formula, symmetry, theory, E_f [eV per atom], observed
GdV2O4, No. 70, r2SCAN+U, -2.9, -
HfZr3N, No. 31, r2SCAN, -0.8, -
HfIn4C4, P-3m1, r2SCAN, 0.6, -
Y2CrSbO7, No. 74, r2SCAN, -2.9, -
Ba2MgAs2, No. 72, r2SCAN+rVV10, -1.3, -
B2 ScZn, No. 221, r2SCAN, -0.4, "formation enthalpy -83 kJ/mol (298 K, high-temperature direct synthesis calorimetry)"
Be2GeSiN4, No. 7, r2SCAN+rVV10, -1.1, -
BaPdIn3, No. 63, r2SCAN+rVV10, -0.6, -
Hf4ZrN4, No. 87, r2SCAN, -1.7, -
TiAs, Fm-3m, r2SCAN, -1.0, TiAs (P63/mmc): formation enthalpy -35.8 kcal/mol (298 K)
AgIn, No. 221, r2SCAN, 0.0, -
Ti2CN, No. 74, r2SCAN, -1.5, -
Pd13Te2, No. 12, r2SCAN, -0.2, -
Zr2RhCu, Fm-3m, r2SCAN+rVV10, -0.4, -
Ti4Mn3Rh, No. 47, r2SCAN, -0.3, -
NaZr2AsTe2, P-3m1, r2SCAN, -1.2, -
La2Pt3Si5, No. 72, r2SCAN, -1.1, -
Ba6PtCu, No. 38, r2SCAN, -0.2, -
CuGeAsS, R3m, HSE06, -0.3, -
L21 TbCu2In, -, r2SCAN+rVV10, -0.4, -
Sc2Zn16Ge, R3m, r2SCAN, -0.2, -
Y2Ge2O7, P41212, HSEsol, -2.8, -
CaGaO(BO3), No. 37, r2SCAN, -2.7, -
Ni3P, No. 82, r2SCAN, -0.4, formation enthalpy -52.4 kcal/mol (298 K)
CuMg2GaSe4, I-42m, r2SCAN+rVV10, -1.0, -
La2ZnFeO6, No. 148, r2SCAN, -2.7, -
SnO, No. 31, r2SCAN+rVV10, -1.3, "SnO (P4/nmm): formation enthalpy -285.8 kJ/mol, or -1.481 eV/atom (298 K, Barin thermochemical tables)"
KN5, Cmcm, r2SCAN, 0.0, -
RbCaAs, P63/mmc, r2SCAN+rVV10, -0.9, -
HoAsO4, No. 141, r2SCAN+rVV10, -2.7, -
Ni3Cd2In, P6/mmm, r2SCAN, 0.0, -
Ba3Ir2O9, No. 167, r2SCAN, -1.9, -